vacancy-ordered double perovskite Cs2WBr6 (Fm-3m): calculated and measured properties

Volume
- experiment: 34.34 Å³/atom (diffraction)
- calculated, GGA-PBE: 37.66 Å³/atom

Formation energy
- experiment: -1132 kJ/mol, or -1.304 eV/atom (formation enthalpy, single crystal, 298 K)
- calculated, GGA-PBE: -1.12 eV/atom